How well do first-principles methods describe (ClOF2)(AsF6) (Pna21)?

Volume. Calculations give 13.23 Å³/atom with r²SCAN+rVV10. Experiment gives 14.09 Å³/atom (100 K, diffraction).